Computed values

We ran PBEsol on thortveitite-type Cd2As2O7 (C2/m) and found that its volume per atom is 13.9 A^3/atom. In experiments on Cd2As2O7 (C2/m), the volume is 13.55 Å³/atom (293 K, diffraction).
When Au2Na3Ag3Se4 (Cm, #8) is calculated with HSE06@PBE, the computed E_g (direct) is 1.361 eV.
We ran PBE on TaNbWC3 (Imm2) and found that its electronic density of states near the Fermi level (within about 0.2 eV) is 0.391 states/eV per atom.
When PtGe (platinum monogermanide) (P213, #198) is calculated with PBEsol, the minimum optical phonon frequency ω_min at the Γ point (imaginary modes negative) is 41.96 cm^-1.
When CaMn2As2 (P-3m1, #164) (-1% isotropic strain within the (0001) plane) is calculated with PBEsol, the net magnetization is 0.00 Bohr magnetons per atom.
We ran PBE on Ru2Co2PtAl5 (P4mm) and found that its electronic density of states near the Fermi level (within about 0.2 eV) is 0.422 states/eV per atom, its spin polarisation near the Fermi level is 4.58 % and its maximum local spin moment is 0.363 μB.
When NbMo3 (Cmmm) (-1% uniaxial strain along [010]) is calculated with r2SCAN, the maximum distance from Nb to its first-shell neighbors is 2.817 Å and the mean ε_trans is 0.323 %.
We ran PBEsol on CuBe4P3 (P-6m2, #187) (P = 1 GPa) and found that its electronic density of states near the Fermi level (within about 0.2 eV) is 0.348 states/eV per atom.
We ran revTPSS on oP10-chromium tetraboride and found that its electronic density of states near the Fermi level (within about 0.2 eV) is 0.075 states/eV per atom.
We ran LDA on Li2SbPO6 (R-3) and found that its formation energy per atom is -2.10 eV/atom.
When TiSnS4 (P-3m1, #164) (+1.6% isotropic strain within the (0001) plane) is calculated with LDA, the volume per atom is 19.9 A^3/atom.
When Ag2SiO3 (silver metasilicate) (Pmmn, #59) is calculated with PBE+D3(BJ), the computed energy band gap is 0.00 eV.